DFT results

[PET-OMAD-S+D3(BJ) (machine-learned potential)] KInS2 in No. 33, +2% biaxial strain in the (100) plane: atomic volume = 26 Å³ per atom; vs experimental value: unstrained KInS2 (C2/c): volume 27.91 Å³/atom (diffraction)
[PBEsol] La2Ir2Ag in No. 65: atomic volume = 23 Å³ per atom
[SG4] V3Ni in No. 223, -1% uniaxial strain along [111]: atomic volume = 12 Å³ per atom
[PBEsol] CoIn2TiO6 in R3, +1.5% biaxial strain in the (0001) plane: atomic volume = 11 Å³ per atom